DFT results

formula	space group	system	functional	remark	result	measured
Ba2WO5	Pnma	Fe substituting for W, 1 in 4	r2SCAN	doubtful	calculated largest energy gap near the Fermi level 1.309 eV	undoped Ba2WO5 (Pnma): band gap 3.9 eV (powder, UV-vis diffuse reflectance)
Sc6SnGeS4	C2/m	-	PET-OMat-S (machine-learned potential)	-	isotropic aggregate VS 2.821 km s⁻¹; Debye temperature from elastic wave velocities 350.2 K	-
Y3Ag3Si2Ge	P-62m	-	MACE-MPA-0 (machine-learned potential)	-	E_form -0.6 eV per atom	-
Li2TiTeO6	R3	Mn_{Li} center (3-fold site), 1 in every 8 substituted	PBEsol+SOC	doubtful: the moment doesn't fit the electron count, so bands are partly filled on this k-mesh	total magnetization of the cell 4.888 Bohr magnetons; largest atomic spin magnetic moment 4.342 Bohr magnetons; largest absolute orbital contribution to an atom's magnetic moment 0.003 Bohr magnetons	-
Hf2TiMoSi2	P21/m	(100) surface plane, film thickness 13.8 Å	HSE06	-	calculated band gap 0.0 eV	-
Zn2SiO4-V	-	Ag_{Zn} center (site 2 of 3), 1 in every 8 substituted	r2SCAN	-	substitution energy E_sub 3.9 eV	-
FeNi2	I4/mmm	(110) surface plane, film thickness 8.7 Å	PBEsol	-	E_vac − EF 4.8 eV	-
Sc2Ru3Al	Cmmm	(010) surface plane, film thickness 13.1 Å	PBEsol	-	E_vac − EF 4.2 eV	-
PtAuAg2	P-6m2	-	EAM (force field)	without LO-TO splitting	maximum zone-center phonon frequency (no LO-TO splitting) 164 cm⁻¹	-
La6GeTe5	C2/m	(010) surface, 20.2 Å film	MACE-MPA-0 (machine-learned potential)	-	specific surface energy 0.6 J/m^2	-
Ti2TaAlC2	P-3m1	-	SCAN	-	density of electronic states g(E) within roughly 0.4 eV on either side of the Fermi level 0.327 states/eV per atom	-
KMnF4	P21/c	-	r2SCAN+rVV10	-	calculated largest energy gap near the Fermi level 1.581 eV; calculated gap between the highest occupied and lowest unoccupied levels 1.581 eV	-
La2VIr4Si3	P-4m2	Ga_{Si} center (5-fold site), 1 in every 9 substituted	r2SCAN	-	density of electronic states g(E) within roughly 0.4 eV on either side of the Fermi level 0.585 states/eV per atom; spin polarization ratio near the Fermi energy -6.12 %; total magnetization of the cell 3.487 Bohr magnetons; largest atomic spin magnetic moment 0.975 Bohr magnetons	-
AlCl3	R-3	two-dimensional (2D) nanosheet, 3-layer	HSE06+D3	-	calculated band gap 7.0 eV	-
LiInSi2O6 pyroxene	-	(001) surface plane, film thickness 7.6 Å	r2SCAN	-	ionization potential (IP) 6.3 eV	-
La6CO5	C2/m	(010) surface plane, film thickness 16.4 Å	r2SCAN+D3(BJ)-ATM	-	specific surface energy 1.3 J/m^2	-
NiGe	P4/nmm	Fe_{Ni} center, 1 in every 16 substituted	rVV10	doubtful: it includes the strain energy of another functional's geometry	substitution energy E_sub 0.4 eV	-
skippenite (Bi2Se2Te)	R-3m	Si_{Te} center, 1 in every 7 substituted	PET-OMAD-S (machine-learned potential)	doubtful: it includes the strain energy of another functional's geometry	substitution energy E_sub 2.4 eV	-
Nb3Br8	-	two-dimensional (2D) nanosheet	rev-vdW-DF2	doubtful	E_vac − EF 4.6 eV	-
Ca5Ag2Cd	Fmmm	In_{Ag} center, 1 in every 8 substituted	r2SCAN	-	cell parameter a 11.46 Å; lattice parameter b 11.47 Å; c-axis length 14.97 Å; average distance from the dopant site to its 9 nearest neighbors 3.205 Å; change in average atomic volume 1.128 %	-
ordered CdS0.25Te0.75	Amm2	Se_{S} center, 1 in every 4 substituted	r2SCAN	-	cell parameter a 4.529 Å; lattice parameter b 9.072 Å; c-axis length 12.79 Å; average distance from the dopant site to its 4 nearest neighbors 2.715 Å; change in average atomic volume 0.768 %	-
W5Cr	C2/m	-	r2SCAN	-	closest atom–atom distance 2.677 Å	-
VW2Cr3	P4/mmm	-	MACE-MPA-0 (machine-learned potential)	-	lowest zone-center optical phonon frequency (negative if imaginary) 96.09 cm⁻¹	-
BaSr8Ca4	-	(100) film, about 7 Å thick (on the ordered crystal's own axes), with Li for the outermost Ca	HSE06	doubtful	density of electronic states g(E) within roughly 0.2 eV on either side of the Fermi level 0.847 states/eV per atom	-